Simulation summary

Na (Im-3m) | vdW-DF | B_0 9 GPa [observed: bulk modulus = 6.8 GPa (300 K)]
Cs2NaInCl6 (cesium sodium indium chloride) (No. 225) | DFT-r2SCAN | B_0 23 GPa
ZrSiO4 (Cmmm) | DFT-PBEsol | B_0 248 GPa [observed: ZrSiO4 (zircon, tetragonal, I41/amd): bulk modulus = 230 GPa (earlier measurement)]
CdS (cadmium sulphide) (No. 186), keeping the CdSe lattice | AM05 | B_0 28 GPa [observed: unstrained CdS (wurtzite, P63mc): bulk modulus = 62 GPa (298 K)]
CoNiB (No. 46) | MACE-MPA-0 (machine-learned potential) | B_0 246 GPa
NbZrSi2O8 (No. 119) | SevenNet-0 (machine-learned potential) | B_0 188 GPa
ordered Ga0.5In0.5N (No. 129) | PET-OMAD-S (machine-learned potential) | B_0 179 GPa
ZnCd3Se4 (P-43m) | PET-OMat-S (machine-learned potential) | B_0 46 GPa
ordered AlSe0.5S0.5 (No. 187) | PET-OMat-S+D3(BJ) (machine-learned potential) | B_0 32 GPa
Ta3Nb4C7 (No. 12) | MACE-MPA-0 (machine-learned potential) | B_0 353 GPa
TiNb2TaO8 (Pm) | SevenNet-l3i5 (machine-learned potential) | B_0 189 GPa
ordered W0.5Mo0.5S0.5Se1.5 (No. 8) | GFN1-xTB (tight binding) | B_0 52 GPa
Al5PAs4 (R3m) | GFN1-xTB (tight binding) | B_0 68 GPa
ordered AlAs0.5Sb0.5 (No. 156) | SevenNet-0 (machine-learned potential) | B_0 56 GPa
TiInO3 (No. 161) | PET-OMat-S (machine-learned potential) | B_0 118 GPa
Al4NPAs2 (I-4) | MACE-MPA-0+D3(BJ) (machine-learned potential) | B_0 109 GPa
CuCd2ZnO4 (No. 156) | MACE-MPA-0 (machine-learned potential) | B_0 105 GPa
ordered GaSb0.75P0.25 (No. 215) | MACE-MPA-0 (machine-learned potential) | B_0 53 GPa
NiZnSn2 (No. 164) | PET-OMat-S (machine-learned potential) | B_0 75 GPa
SnSF2 (P4/mmm) | AM05 | B_0 50 GPa
CoTi (No. 221) | DFT-r2SCAN | B_0 161 GPa [observed: bulk modulus = 154 GPa]
ordered Sn0.5Si0.5C (No. 160) | DFT-PBEsol | B_0 169 GPa
ScGa2AlO6 (No. 146) | SevenNet-l3i5 (machine-learned potential) | B_0 191 GPa
fcc copper | DFT (LDA) | B_0 196 GPa [observed: bulk modulus = 137.8 GPa]